Computed values

formula; space group; experiment; functional; volume [A^3/atom]
PtRb₂As₂; #63; -; DFT-HSE06; 31.4
NbTeSe; #12; -; r²SCAN+D4; 24.7
Ga₃Ni₅La; #63; -; DFT-r2SCAN; 15.0
OsReO6; P4/mmm; -; DFT-r2SCAN; 13.1
BePO₃F; #4; -; r²SCAN+rVV10; 11.3
Tl₂MgAc; #225; -; DFT-r2SCAN; 29.7
Ni(NH3)2Cl2; Cm; -; HSE06+D3; 10.8
Y3C2Cl; P-3m1; -; DFT-r2SCAN; 18.8
ZnKP; #194; volume = 24.48 Å³/atom (diffraction); LAK; 24.6
KYW₂O₈ (potassium yttrium double tungstate); #126; KYW2O8 (C2/c): volume = 13.10 Å³/atom (diffraction); DFT-HSE06; 14.8
ordered CsBr₀.₂Cl₀.₈; #35; -; DFT-PBE; 79.3
NbOF₃ (niobium oxide trifluoride); #5; -; r²SCAN+rVV10; 13.3
PbSiF₆ (lead silicofluoride); #166; -; DFT-r2SCAN; 12.1
Cs₂BaO₄; #122; -; DFT-r2SCAN; 23.7
AgO; P21/c; volume = 13.33 Å³/atom (diffraction); DFT-PBE; 14.4
Nb₃LaO₆; #189; -; DFT-r2SCAN; 13.6
CuTi₅Sb₃; #193; -; DFT-r2SCAN; 17.5
Sn₃Sc₅; #55; Sn3Sc5 (P63/mcm): volume = 22.85 Å³/atom (diffraction); DFT-r2SCAN; 24.0
LiScS2; Cm; -; DFT-r2SCAN; 17.9
inverse spinel dizinc stannate; #74; -; DFT-r2SCAN; 11.6
ordered K₂Mg₀.₅Zn₀.₅Sn; #51; -; DFT-r2SCAN; 35.2
CoLi₅N₃; #12; -; DFT-r2SCAN; 9.0
CuKTe; #194; volume = 28.57 Å³/atom (diffraction); DFT-HSE06; 29.3
RhLaAsO; #129; -; DFT-PBE; 18.4
Zn₄Au₃Ir; #139; -; DFT-r2SCAN; 15.0
TiSn2O6; P42/mnm; -; DFT-PBE; 11.9
ordered LiIn₀.₅Ga₀.₅Te₂; #6; -; HSEsol; 30.5
α-Cu3V2O8; P-1; volume = 11.98 Å³/atom (diffraction); DFT-r2SCAN; 11.9
HfZnCs₂S₄; #70; -; DFT-PBE; 34.6
TaO₂F (tantalum dioxide fluoride); #7; -; r²SCAN+rVV10; 12.7
T′-phase lanthanum copper oxide; -; La2CuO4 (Cmce): volume = 13.63 Å³/atom (diffraction); DFT-r2SCAN; 14.4
Tl₂Ba; #194; -; DFT-PBE; 35.9